Calculated properties

HSE gives Ba2LaRuO6 in #2 (remark: not the ground state) a calculated largest E_g near the Fermi energy of 2.229 eV, a calculated gap between the highest occupied and lowest unoccupied levels of 2.229 eV and a maximum local spin moment of 1.904 μ_B. As measured, it has an ordered moment of 1.96 μB (powder, for Ru, neutron diffraction).